Computed values

| formula | symmetry | system | method | remark | result | measured |
|---|---|---|---|---|---|---|
| Pd6Ge2Si | P-62m | +3.6% biaxial strain in the (0001) plane | WC | - | density of states within about 0.2 eV of the Fermi level 0.267 states/eV per atom | - |
| CrB-type calcium monosilicide | - | - | rSCAN | - | density of states within about 0.2 eV of the Fermi level 0.391 states/eV per atom | - |
| La2RuAlO6 (lanthanum ruthenium aluminum oxide) | P4/mmm | pressure: 16 GPa | PBEsol | - | density of states within about 0.2 eV of the Fermi level 0.328 states/eV per atom | - |
| Sc3CoC4 (scandium cobalt carbide) | Immm | (001) plane strained biaxially by -1% | PBE | - | density of states within about 0.2 eV of the Fermi level 0.380 states/eV per atom; energy relative to the unstrained cell 2.987 meV/atom; mean in-plane stress, positive in tension -4.197 GPa | - |
| fct iron platinum | - | - | r2SCAN | - | density of states within about 0.2 eV of the Fermi level 0.571 states/eV per atom; mean Fermi velocity 5.830 10⁵ m/s; spin polarisation near the Fermi level -50.81 %; largest spin moment on one atom 3.194 μB | ordered moment = 2.8 μB (for Fe, by neutron diffraction, on a bulk sample) |
| ZnPbPSb | Pmm2 | - | r2SCAN+D3(BJ) | - | density of states within about 0.2 eV of the Fermi level 0.128 states/eV per atom | - |
| ordered Ni2Ge0.5Si0.5 | P-6m2 | pressure: 6 GPa | PBE | - | density of states within about 0.2 eV of the Fermi level 0.583 states/eV per atom | - |
| Sb2Ga2PAs3 | Cm | - | PBE | doubtful | density of states within about 0.2 eV of the Fermi level 0.095 states/eV per atom | - |
| HfTaTiSi6 (hafnium tantalum titanium silicide) | P2 | - | PBEsol | - | density of states within about 0.2 eV of the Fermi level 0.282 states/eV per atom | - |
| MoFe2B4 (molybdenum iron boride) | Immm | - | WC | - | density of states within about 0.2 eV of the Fermi level 0.549 states/eV per atom; spin polarisation near the Fermi level -64.45 %; largest spin moment on one atom 0.744 μB | - |
| Zr2InS3 | P-3m1 | - | LDA | - | density of states within about 0.2 eV of the Fermi level 0.458 states/eV per atom | - |
| TiPdSi2 (titanium palladium silicide) | P21/m | - | PBE | - | density of states within about 0.2 eV of the Fermi level 0.348 states/eV per atom | - |
| WMo3N4 | C2/m | - | PBEsol | - | density of states within about 0.2 eV of the Fermi level 0.439 states/eV per atom | - |
| LaCu2Si2 (lanthanum copper silicide) | I4/mmm | - | PBE | - | density of states within about 0.2 eV of the Fermi level 0.287 states/eV per atom | - |
| ordered Zr0.5Ti0.5Si | Pmn21 | (010) plane strained biaxially by -2% | PBE | - | density of states within about 0.2 eV of the Fermi level 0.320 states/eV per atom; energy relative to the unstrained cell 11.38 meV/atom; mean in-plane stress, positive in tension -5.604 GPa | - |
| YMnSi | P4/nmm | - | PBEsol | - | density of states within about 0.2 eV of the Fermi level 0.807 states/eV per atom; spin polarisation near the Fermi level -38.84 %; largest spin moment on one atom 1.945 μB | - |